First-principles data

| Crystal | Space group | System | Theory | Remark | Result | experimental value |
|---|---|---|---|---|---|---|
| Nb4CrSi3 | - | slab model of the (101) surface, about 9 Å thick | DFT-r2SCAN | - | WF 4.1 eV | - |
| Ta5W2(0001) | R-3m | 6.5 Å film | DFT-r2SCAN | - | density of electronic states g(E) within roughly 0.2 eV on either side of the Fermi level 1.343 states/eV per atom | - |
| ScZr3N | Pm-3m | neutral Zr monovacancy, 35-atom cell | DFT-r2SCAN | - | density of electronic states g(E) within roughly 0.4 eV on either side of the Fermi level 0.877 states/eV per atom | - |
| UCu2P2 | P-3m1 | - | DFT-r2SCAN | - | density of electronic states g(E) within roughly 0.2 eV on either side of the Fermi level 0.336 states/eV per atom; spin polarization ratio near the Fermi energy 95.08 %; maximum local spin moment 2.053 Bohr magnetons | ordered moment 2 μB (for U) |
| EuIrSn2(0 0 1) | Cmcm | 7.5 Å film | DFT-r2SCAN | - | γ_surf 1.0 J/m² | - |
| ordered Sn0.125Ge0.875 | C2/m | Bi at the Sn position, 1 in 4 | vdW-DF3-opt1 | - | density of electronic states g(E) within roughly 0.4 eV on either side of the Fermi level 0.151 states/eV per atom | - |
| InPd4Sb3 | Imm2 | - | r²SCAN+SOC | - | density of electronic states g(E) within roughly 0.2 eV on either side of the Fermi level 0.424 states/eV per atom | - |
| Y3ZnGa3Ge2(10-10) | P-62m | 6.1 Å film | r²SCAN+SOC | - | WF 3.0 eV | - |
| Mg2CdZn2Te5 | I-4m2 | - | PET-OMAD-S (machine-learned potential) | - | VRH shear modulus G 15.60 GPa; Young's modulus (Voigt–Reuss–Hill average) 41.43 GPa; elastic stiffness coefficient c11 64.77 GPa; elastic stiffness coefficient c12 20.71 GPa; elastic stiffness coefficient c13 33.71 GPa; elastic stiffness coefficient c33 55.03 GPa | - |
| Sr4YSe5 | I4/m | S substituting for Se (next to 4 Sr and 2 Y), 1 in 15 | rev-vdW-DF2 | - | density of electronic states g(E) within roughly 0.4 eV on either side of the Fermi level 0.270 states/eV per atom | - |
| Hf2Fe3Pt | P63/mmc | Ni at the Fe position, 1 in 18 | DFT-PBEsol | doubtful | a 4.874 Å; lattice constant c 8.322 Å; average of the 12 shortest interatomic distances from the doping site 2.694 Å; per-atom volume change ΔV/V_0 0.000 % | - |
| Cr8N | P42/mnm | neutral Cr monovacancy (14-fold site), 36-atom cell | DFT-PBEsol | doubtful | spin polarization ratio near the Fermi energy 3.60 %; net spin magnetization integrated over the cell 1.861 Bohr magnetons; maximum local spin moment 0.783 Bohr magnetons | - |
| Au8SiGeO8 | P-4 | - | DFT-PBEsol | - | CBM effective mass 0.91 m_e | - |
| ZnWN2 | P63/mmc | - | DFT-r2SCAN | - | hole effective mass (harmonic mean over directions) 0.647 m_e | - |
| BaLaPd2Sb2 | P-3m1 | neutral Pd monovacancy, 24-atom cell | DFT-r2SCAN | doubtful | density of electronic states g(E) within roughly 0.4 eV on either side of the Fermi level 0.386 states/eV per atom | - |
| Mo2RuNi | - | slab model of the (100) surface, about 8 Å thick ({110} on the underlying tetragonal axes), with Cu for the outermost Ni | BEEF-vdW | - | density of electronic states g(E) within roughly 0.2 eV on either side of the Fermi level 0.970 states/eV per atom | - |